Formula	Space group	lab value	Functional	Result
SrGeBr6	R-3m	-	PET-MAD-S 1.6 (machine-learned potential)	ΔHf -1.30 eV/atom
diamond cubic Si	Fd-3m, #227	a = 5.431 Å (diamond cubic, 300 K), density 2.33 g/cm³ (diamond type)	r²SCAN	length of lattice vector a 5.440 angstrom; density ρ 2.318 g cm⁻³; mean distance to the closest neighbouring atom 2.356 angstrom
ordered ZrS₀.₅Se₁.₅	Pmm2, #25	-	vdW-DF-C09	density of states N(E) averaged over approximately EF ± 0.4 eV 0.437 states/eV per atom
4H-GaSe	-	GaSe (P63mc): band gap 3.5 eV (film, 1 layer, 77 K, scanning tunnelling spectroscopy)	evGW0@r²SCAN	computed lowest direct band-gap energy E_dir 2.298 eV